{"compound": "BaAl2TiO6", "space_group": "R32", "method": "SevenNet-l3i5 (machine-learned potential)", "cell volume per atom [Å³ per atom]": 11.1}
{"compound": "AuSn8Sb", "space_group": "C222", "system": "-2.4% (001) biaxial strain, out-of-plane dimension fixed", "method": "GGA-PBE", "E_strain [meV/atom]": 10.34, "average in-plane normal stress (+ tensile, − compressive) [GPa]": -2.594}
{"compound": "CdZnSeTe", "space_group": "R3m", "method": "GW (G0W0@PBE)", "calculated bandgap energy [eV]": 1.52}
{"compound": "Re3N", "space_group": "P-6m2", "system": "+2% (11-20) biaxial strain", "method": "PET-OMAD-S (machine-learned potential)", "E_strain [meV/atom]": 21.33, "average in-plane normal stress (+ tensile, − compressive) [GPa]": 13.87}
{"compound": "SrMnCoAs2", "space_group": "I-4m2", "system": "-0.8% (001) biaxial strain", "method": "MACE-MPA-0 (machine-learned potential)", "cell volume per atom [Å³ per atom]": 18.9}
{"compound": "wurtzite zinc sulfide", "space_group": "P6_3mc", "system": "+3% strain applied along the [1-100] axis", "method": "LDA", "cell volume per atom [Å³ per atom]": 18.8, "experiment": "unstrained ZnS (P63mc): volume 19.81 Å³/atom (diffraction)"}
{"compound": "CdZnO2", "space_group": "Cm", "system": "-4.5% biaxial strain in the (001) plane, other dimensions held", "method": "GGA-PBE", "remark": "doubtful: the gap is so narrow that the bands may be crossed or inverted", "calculated bandgap energy [eV]": 0.05}
{"compound": "GaB3N2P2", "space_group": "Amm2", "method": "PBE0", "calculated bandgap energy [eV]": 1.30}